DFT results

B3AlP2Sb2 (space group P3m1) by DFT (PBEsol) -> volume 16.9 Å³/atom
CGe3 (space group P-4m2) by DFT (PBEsol) -> volume 16.8 Å³/atom
Cd3In3P3SSe2 (space group Cm), P = 1.5 GPa by r2SCAN meta-GGA -> volume 26.0 Å³/atom
WC-type BRu, ε_biax = +2% in the (10-10) plane by AM05 -> volume 10.1 Å³/atom
ordered Si0.5Sn0.375Ge0.125 (space group P1) by PET-OMAD-S (machine-learned potential) -> volume 25.1 Å³/atom
BeTe (space group F-43m), -0.75% uniaxial strain along [001] by TM -> volume 21.9 Å³/atom
AgBr6Cu (space group R-3) by r2SCAN meta-GGA -> volume 27.0 Å³/atom
HgMg6O7 (space group R-3m) by DFT (PBEsol) -> volume 10.0 Å³/atom
Cu3Ni (space group Cmmm) by r2SCAN meta-GGA -> volume 11.1 Å³/atom
ordered Cd0.25Hg0.75Se (space group R3m), P = 0.5 GPa by Stillinger-Weber (force field) -> volume 27.8 Å³/atom
fluorite CdF2 (space group Fm-3m) by DFT-LDA -> volume 12.7 Å³/atom; vs lab value: volume 13.03 Å³/atom (diffraction)
PbZn4Se2Te3 (space group R3m) by DFT (PBEsol) -> volume 28.6 Å³/atom
AuHfZr2 (space group P4/mmm) by r2SCAN meta-GGA -> volume 21.3 Å³/atom
FeSbZn (space group P4/nmm) by r2SCAN meta-GGA (remark: doubtful: a missing or small moment may come from starting with too little spin, or none) -> volume 16.3 Å³/atom
ReNi5 (space group P-62m) by DFT (PBEsol) -> volume 11.0 Å³/atom
AuY (space group Cmcm) by PET-OMAD-S (machine-learned potential) -> volume 23.0 Å³/atom; vs lab value: AuY (Pm-3m): volume 22.54 Å³/atom (diffraction)